First-principles data

We ran DFT-r2SCAN on GaAs and found that its compression modulus is 72 GPa. In the lab, it shows a bulk modulus of 75.3 GPa (298 K, adiabatic).
When CaIr$_{2}$Ge$_{2}$ (space group I4/mmm) is calculated with r²SCAN+rVV10, the density ρ is 10.68 g/cc, the decomposition energy (negative if stable) is -104 meV atom⁻¹, the cohesive energy is 5.83 eV/atom and the density of states at the Fermi level is 0.25 per eV per atom.
When Ga$_{27}$BiAs$_{26}$ (space group F$\bar{4}$3m) is calculated with DFT-r2SCAN, the ΔE$_{f}$ is -0.43 eV/atom.
We ran DFT-HSE06 on Ca$_{15}$CuS$_{16}$ (space group I4/mmm) and found that its density ρ is 2.69 g/cc.
We ran DFT-r2SCAN on the Sr$_{2}$CuO$_{2}$Br (0001) surface (space group R$\bar{3}$m) and found that its specific surface energy is 0.52 J/m2.
We ran DFT-r2SCAN on Cu$_{26}$Pb (space group Fm$\bar{3}$m) and found that its net spin moment is 0.00 μB/atom.
We ran r²SCAN+rVV10 on the ThCr2Si2-type SrCo$_{2}$Si$_{2}$ (105) surface (non-spin-polarized) and found that its specific surface energy is 1.64 J/m2.
We ran r²SCAN+rVV10 on Pa$_{3}$Al (space group I4/mmm) and found that its ΔE$_{f}$ is -0.12 eV/atom.
When ordered Cd$_{0.25}$Zn$_{0.75}$Se (space group P$\bar{4}$3m) is calculated with GW (G0W0@r²SCAN), the calculated bandgap energy is 2.37 eV. Experimentally, Cd0.25Zn0.75Se (alloy, F-43m) has a band gap of 2.46 eV (film, 15 K, photoluminescence).
We ran r²SCAN+rVV10 on the La$_{2}$SnTe (110) surface (space group P4/mmm) and found that its specific surface energy is 0.68 J/m2.
When the CuMg$_{26}$O$_{27}$ (110) surface (space group I4/mmm) is calculated with DFT-r2SCAN, the specific surface energy is 1.04 J/m2.
When Mg$_{26}$MnO$_{27}$ (space group Fm$\bar{3}$m) is calculated with DFT-r2SCAN, the density ρ is 3.70 g/cc, the decomposition energy (negative if stable) is 6 meV atom⁻¹ and the cohesive energy is 5.24 eV/atom.
When LiRhIn$_{2}$ (space group Fm$\bar{3}$m) is calculated with DFT-r2SCAN, the ΔE$_{f}$ is -0.50 eV/atom.
We ran DFT-r2SCAN on Sc$_{2}$Au$_{2}$Sn (space group P4/mbm) and found that its net spin moment is 0.00 μB/atom.
When the OsB$_{2}$ (21$\bar{3}$0) surface (space group P6$_{3}$/mmc) is calculated with r²SCAN+rVV10, the specific surface energy is 2.93 J/m2.
When Ca$_{15}$PdS$_{16}$ (space group I4/mmm) (non-spin-polarized) is calculated with DFT-r2SCAN, the ΔE$_{f}$ is -2.27 eV/atom.